formula  space group  case  method  remark  result  measured
yttrium aluminum silicide YAl<sub>2</sub>Si<sub>2</sub>  P-3m1, #164  uniaxial strain ε = +1.2% along [1-100]  r2SCAN  -  D(E) averaged from about 0.2 eV below to about 0.2 eV above E<sub>F</sub> 0.301 states/eV per atom; total energy per atom referenced to zero strain 0.916 meV/atom; uniaxial stress σ (positive in tension) 1.317 GPa  -
potassium zinc oxide K<sub>2</sub>Zn<sub>6</sub>O<sub>7</sub>  P4<sub>2</sub>/mnm, #136  -0.8% biaxial strain parallel to (001)  HSE06@PBE  -  calculated energy band gap 2.60 eV  -
La2Ru6SiGe3  P-6m2  -3.6% biaxial strain in the (0001) plane  PBE  -  volume 17.0 A^3/atom  -
zirconium orthogermanate  Pmn2<sub>1</sub>, #31  -1.5% biaxial strain parallel to (100)  HSE06@PBE  -  calculated energy band gap 4.01 eV  -
titanium iron oxide TiFeO<sub>3</sub>  Cmcm, #63  -  PBE  -  D(E) averaged from about 0.2 eV below to about 0.2 eV above E<sub>F</sub> 0.382 states/eV per atom; spin polarization P close to the Fermi level -99.79 %; maximum local spin moment 3.606 μ_B  TiFeO3 (R-3): ordered moment 4 μB (for Fe, approximate, neutron diffraction)
ScAlSi2O7  C2  -  mBJ  doubtful  electron band mass 6.15 m_0  -
C1 N3 Ta4  Pm-3m, #221  -  PBEsol  -  ΔH<sub>f</sub> -0.97 eV atom⁻¹  -
ordered Ta<sub>0.5</sub>Nb<sub>0.5</sub>N  P-6m2, #187  -  PET-OMat-S (machine-learned potential)  -  G<sub>H</sub> 178.4 GPa; modulus of elasticity (Hill average) 455.1 GPa; elastic constant C<sub>11</sub> 565.6 GPa; elastic constant C<sub>12</sub> 237.1 GPa; elastic constant C<sub>13</sub> 207.3 GPa; elastic constant C<sub>33</sub> 607.7 GPa  -
TaRu3  Pm-3m  +1.5% uniaxial strain along [110]  r2SCAN  doubtful: the k-mesh, or the interpolation on it, may be too coarse  total energy per atom referenced to zero strain 3.330 meV/atom; uniaxial stress σ (positive in tension) 5.138 GPa  -
Ce1 Cu2 Ge1 Si1  I4mm, #107  +0.8% biaxial strain parallel to (100)  PBEsol  -  length of lattice vector c 9.917 Å; ρ<sub>calc</sub> 7.422 g/cm^3; mean NN distance 2.524 Å; d<sub>min</sub>(Cu–first shell) 2.357 Å; longest center-to-vertex distance in the Cu coordination polyhedron 2.445 Å; ε<sub>⊥</sub> (normal to the (100) plane) -0.509 %  -
Hf1 O8 Si1 Ti1 Zr1  P2, #3  -1% biaxial strain parallel to (100)  LDA  -  calculated min. direct gap 2.652 eV  -
TiSn3S4Se4  Cm  +3% uniaxial strain along [100]  HSE06  -  calculated min. direct gap 0.783 eV  -
C1 In2 Mn6 N1  P4/mmm, #123  -1% biaxial strain parallel to (001)  PET-OMat-S (machine-learned potential)  -  volume 12.0 A^3/atom  -
Ge2 Si2 Ta1 W1  C2/m, #12  +3% biaxial strain parallel to (010)  PBEsol  -  volume 15.1 A^3/atom  -
barium strontium zirconium oxide BaSrZr<sub>2</sub>O<sub>6</sub>  Fm-3m, #225  -  MACE-MPA-0 (machine-learned potential)  -  volume 15.1 A^3/atom  -
Ti4CN3  C2/m  +1.6% uniaxial strain along [100]  PET-MAD-S 1.6 (machine-learned potential)  -  total energy per atom referenced to zero strain 2.710 meV/atom; uniaxial stress σ (positive in tension) 5.632 GPa  -
BaMoS4  I41/a  -2% uniaxial strain along [001]  r2SCAN  -  lattice parameter along the a axis 6.529 Å; length of lattice vector c 16.01 Å; ρ<sub>calc</sub> 3.519 g/cm^3; mean NN distance 2.366 Å; d<sub>min</sub>(Ba–first shell) 3.257 Å; longest center-to-vertex distance in the Ba coordination polyhedron 3.279 Å  -
YNb  R-3m  -  PBEsol  -  ρ<sub>calc</sub> 6.758 g/cm^3; mean NN distance 3.155 Å; lattice parameter along the a axis 3.155 Å; length of lattice vector c 15.55 Å; shortest interatomic distance involving Nb 3.155 Å  -
manganese hafnium oxide MnHfO<sub>3</sub>  R-3, #148  -  HSE06  -  magnetic moment per atom 0.00 μB per atom  -
tantalum manganese sulfide Ta<sub>4</sub>MnS<sub>8</sub>  P6<sub>3</sub>/mmc, #194  +4.5% shear, axes [1-100] and [11-20]  PBEsol  not the ground state  mean NN distance 2.412 Å; d<sub>min</sub>(S–first shell) 2.366 Å; longest center-to-vertex distance in the S coordination polyhedron 2.493 Å  -
CdZn7S6Te2  P3m1  -  PET-OMAD-S (machine-learned potential)  -  softest optical mode frequency at q = 0 (negative if unstable) 23.56 cm-1  -
LiMgPdSn intermetallic  F-43m, #216  -  vdW-DF-cx  without LO-TO splitting  maximum zone-center phonon frequency (no LO-TO splitting) 354 cm-1  -
carborundum  P-6m2, #187  -  PET-OMAD-S (machine-learned potential)  -  volume 8.9 A^3/atom  SiC (R3m): volume 10.33 Å³/atom (diffraction)
A15 Ta<sub>3</sub>Au  -  +0.75% biaxial strain parallel to (001)  LDA  -  volume 17.1 A^3/atom  unstrained Ta3Au (Pm-3n): volume 17.78 Å³/atom (diffraction)
CoNiSi4  P4/mmm  +2% biaxial strain in the (001) plane, other dimensions held  GFN1-xTB (tight binding)  without LO-TO splitting  maximum zone-center phonon frequency (no LO-TO splitting) 321 cm-1  -
rock-salt AgCl  Fm-3m  -  HSE06@PBE  -  calculated energy band gap 2.35 eV  band gap 3.25 eV
scandium indium oxide ScInO<sub>3</sub>  R3c, #161  +2.4% biaxial strain parallel to (0001)  PBEsol0  -  calculated energy band gap 4.86 eV  -
ruthenium monosilicide  Fm-3m, #225  -  PBEsol  -  ρ<sub>calc</sub> 7.550 g/cm^3; mean NN distance 2.422 Å; lattice parameter along the a axis 4.843 Å; shortest interatomic distance involving Ru 2.422 Å  RuSi (cubic): density 8.3 g/cm³ (from unit cell size, the other of two cubic modifications, X-ray powder diffraction)
calcium silver scandium nitride CaAgScN<sub>2</sub>  R3m, #160  -  PBEsol  -  volume 14.6 A^3/atom  -
C2 Cd1 Mg1 S6  R-3, #148  +0.5% biaxial strain parallel to (0001)  r2SCAN  -  electron band mass 0.54 m_0  -
VSn2S6  P-3m1  +2% biaxial strain in the (0001) plane  HSE03  -  maximum local spin moment 1.161 μ_B  -
double perovskite Ba<sub>2</sub>YBiO<sub>6</sub>  Fm-3m, #225  -  SevenNet-0 (machine-learned potential)  -  volume 16.6 A^3/atom  volume 15.73 Å³/atom (diffraction)